chalcopyrite-type ZnSiP2
functional: r2SCAN
calculated energy band gap: 1.55 eV
expt.: band gap 2.1 eV (chalcopyrite, earlier experiments on single crystals)

ZrTa2N (P4/nmm, No. 129)
functional: r2SCAN
D_calc: 12.59 g/cm³
energy above the convex hull of competing phases: 36 meV atom⁻¹
crystal binding energy relative to isolated atoms: 7.54 eV per atom
electronic DOS g(EF): 0.62 per eV per atom

Os3As2S4 (P21/c, No. 14)
functional: r2SCAN
formation energy from the elements: -0.35 eV per atom

GaGeSe4 (0 0 1) surface (I-42m, No. 121)
functional: r2SCAN+rVV10
surface energy: 0.14 J/m2

Ba23GeSb8(BO3)8 (P3m1, No. 156)
functional: r2SCAN
incompressibility: 44 GPa

MnRu2Ga3 (C2, No. 5), neutral Mn vacancy defect (v_Mn), manganese chemical potential at its upper limit
functional: r2SCAN
defect formation energy: 1.59 eV

PdRuIr2Te8 (3 0 1) surface (P21/m, No. 11)
functional: r2SCAN+rVV10
surface energy: 0.73 J/m2

In6W2TeO18 (P321), (01-11) surface
functional: r2SCAN
surface energy: 1.17 J/m2